First-principles data

Cu2 Na2 O6 Ru1 (C2/m) by r2SCAN → volume 11.3 Å3/atom
Cd1 Cs1 Te3 Y1 (R3m) by r2SCAN → volume 38.5 Å3/atom
Cu2 Gd1 Si2 (I4/mmm) by r²SCAN+rVV10 → largest atom-resolved magnetic moment 7.08 μB, spontaneous magnetization 0.00 T, magnitude of the spin polarisation P at the Fermi energy 0.0 %, magnetic energy difference ΔE = E_other − EFM (lowest-energy other order) -6 meV per magnetic atom [experiment: ordered moment = 7.2 μB (for Gd, give or take 0.4, at 2 K)]
Al1 La1 Pt1 Rh1 (Cmcm) by r2SCAN → volume 20.2 Å3/atom
Ca3Co5O10 (P-1) by r²SCANh → r2SCANh band gap 2.39 eV
Bi1 Cl2 F6 K1 (C2/m), ISPIN = 1 by r2SCAN → crystallographic density Dx 3.68 g/cm^3, cohesive energy 3.02 eV atom⁻¹
La2O3Te (Cmm2) by r²SCAN+rVV10 → crystallographic density Dx 6.54 g/cm^3, formation energy with respect to competing phases 115 meV/atom, cohesive energy 6.28 eV atom⁻¹
LaCu4Zn2 (I4/mmm) by r2SCAN → calculated Eg 0.00 eV